First-principles data

r²SCAN0 run on CsTlCaO3 [Cmcm] (remark: without LO-TO splitting) finished: highest Γ-point phonon frequency = 603 cm⁻¹
r²SCANh run on monoclinic HfO₂ (remark: without LO-TO splitting) finished: highest Γ-point phonon frequency = 780 cm⁻¹; vs measured: highest zone-centre phonon 773 cm⁻¹ (Raman scattering)
HSE06 run on Li2Ti12O25 [P1] (remark: without LO-TO splitting) finished: highest Γ-point phonon frequency = 972 cm⁻¹
r²SCAN+rVV10 run on InAgGeSe₄ [I4̄] (remark: without LO-TO splitting) finished: highest Γ-point phonon frequency = 277 cm⁻¹
r2SCAN run on Ti₃Pb₇O₂₀ [Cmmm] (remark: without LO-TO splitting) finished: highest Γ-point phonon frequency = 697 cm⁻¹
r²SCANh run on YAgTe2 [P-421m] (remark: without LO-TO splitting) finished: highest Γ-point phonon frequency = 159 cm⁻¹
r2SCAN run on AlSiCN [Pmn2₁] (remark: without LO-TO splitting) finished: highest Γ-point phonon frequency = 860 cm⁻¹
r2SCAN run on ZnY₂BaO₅ [I4/mcm] (remark: without LO-TO splitting) finished: highest Γ-point phonon frequency = 675 cm⁻¹
r2SCAN run on Al₂GaN₃ [Cmc2₁] (remark: without LO-TO splitting) finished: highest Γ-point phonon frequency = 735 cm⁻¹
r²SCAN+rVV10 run on kesterite ZnAg₂SiS₄ (remark: without LO-TO splitting) finished: highest Γ-point phonon frequency = 503 cm⁻¹
r²SCANh run on PbSb2O6-type CaSb2O6 [P-31m] (remark: without LO-TO splitting) finished: highest Γ-point phonon frequency = 681 cm⁻¹
r²SCAN+U run on W₂NiLi₂O₈ [P1̄] (remark: without LO-TO splitting) finished: highest Γ-point phonon frequency = 917 cm⁻¹; vs measured: highest zone-centre phonon 915 cm⁻¹ (powder, infrared absorption)
r2SCAN run on natisite-type TiLi₂SiO₅ (remark: without LO-TO splitting) finished: highest Γ-point phonon frequency = 1007 cm⁻¹
r²SCANh run on tetragonal GaAgS₂ (remark: without LO-TO splitting) finished: highest Γ-point phonon frequency = 366 cm⁻¹; vs measured: highest zone-centre phonon 368 cm⁻¹ (a transverse E mode)
HSE06 run on beta-VAgO₃ [Cm] (remark: without LO-TO splitting) finished: highest Γ-point phonon frequency = 1004 cm⁻¹; vs measured: highest zone-centre phonon 947 cm⁻¹ (powder, 295 K, Raman spectroscopy)
r2SCAN run on Cu₃LuS₃ [R3̄] (remark: without LO-TO splitting) finished: highest Γ-point phonon frequency = 332 cm⁻¹
r2SCAN run on Ca3MoO6 [Cmc21] (remark: without LO-TO splitting) finished: highest Γ-point phonon frequency = 908 cm⁻¹
HSEsol run on CdMg₂Se₃ [Cmc2₁] (remark: without LO-TO splitting) finished: highest Γ-point phonon frequency = 290 cm⁻¹
r²SCAN+rVV10 run on CuInSnSe4 [I-4] (remark: without LO-TO splitting) finished: highest Γ-point phonon frequency = 229 cm⁻¹
HSE06 run on Nb₃KO₈ [P2₁/c] (remark: without LO-TO splitting) finished: highest Γ-point phonon frequency = 946 cm⁻¹
r2SCAN run on Sc₂TeO₆ [P321] (remark: without LO-TO splitting) finished: highest Γ-point phonon frequency = 780 cm⁻¹
r²SCAN0 run on HfCa₂O₄ [Pbam] (remark: without LO-TO splitting) finished: highest Γ-point phonon frequency = 687 cm⁻¹
r²SCAN+U run on Li5Fe3Sb2O10 [P1] (remark: without LO-TO splitting) finished: highest Γ-point phonon frequency = 669 cm⁻¹
r2SCAN run on AlScO₃ [R3̄] (remark: without LO-TO splitting) finished: highest Γ-point phonon frequency = 711 cm⁻¹
r²SCAN+U run on TiMnSm₂O₆ [P2₁/c] (remark: without LO-TO splitting) finished: highest Γ-point phonon frequency = 670 cm⁻¹
r2SCAN run on TiSn2O4 [P42/mbc] (remark: without LO-TO splitting) finished: highest Γ-point phonon frequency = 653 cm⁻¹
HSE06 run on BeLuRbF₆ [P2₁/m] (remark: without LO-TO splitting) finished: highest Γ-point phonon frequency = 849 cm⁻¹
r²SCAN0 run on scheelite LuLiF₄ (remark: without LO-TO splitting) finished: highest Γ-point phonon frequency = 495 cm⁻¹
HSE06 run on AlGeO₃ [P3̄1m] (remark: without LO-TO splitting) finished: highest Γ-point phonon frequency = 833 cm⁻¹
r²SCANh run on calciotantite (Ta₄CaO₁₁) (remark: without LO-TO splitting) finished: highest Γ-point phonon frequency = 918 cm⁻¹
HSE06 run on TaO₅P [Pnma] (remark: without LO-TO splitting) finished: highest Γ-point phonon frequency = 1258 cm⁻¹
r²SCAN+U run on Ba3MoO6 [P21/c] (remark: without LO-TO splitting) finished: highest Γ-point phonon frequency = 756 cm⁻¹